* Y10CdAg in Cmmm: PET-MAD-S 1.6 (machine-learned potential) total energy with respect to the I4/mmm-ordered phase 0.113 meV per atom
* C₄H₈I₄Sn in P4̄2₁c, (110)-plane biaxial strain: +0.5%: HSE06+D3 mean atomic volume 19.8 Å3/atom [experimental value: unstrained C4H8I4Sn (P-421c): volume = 19.25 Å³/atom (298 K, diffraction)]
* Sr₂VInAl₂S₈ in P4̄2m: B1WC magnetization M 0.14 μB per atom
* Ag₄NpO₅ in I4/m: r²SCAN c33 225.0 GPa, c44 28.69 GPa, VRH Poisson's ratio 0.373, isotropic aggregate VP 3.728 km s⁻¹, polycrystalline shear wave velocity 1.677 km s⁻¹, Debye temperature (elastic) 231.1 K
* Rb₂RuF₆ in P3̄m1: GGA-PBEsol magnetization M 0.22 μB per atom
* MoRu₆ in C2/m, (001) biaxial strain, ε∥ = -2.4%, ε⊥ = 0: GGA-PBEsol DOS near EF (about ±0.2 eV) 0.979 states/eV per atom, elastic strain energy 41.98 meV per atom, half-trace of the in-plane stress tensor (compression negative) -21.03 GPa
* Ta₇Mo in C2/m: r²SCAN lattice constant a 9.862 angstrom, b 4.641 angstrom, lattice parameter c 6.593 angstrom, crystallographic density Dx 15.92 g/cm3, mean NN distance 2.790 angstrom, cell angle beta (conventional cell) 109.6 °
* Hg4As3P5 in P1: LDA computed minimum direct band gap 0.963 eV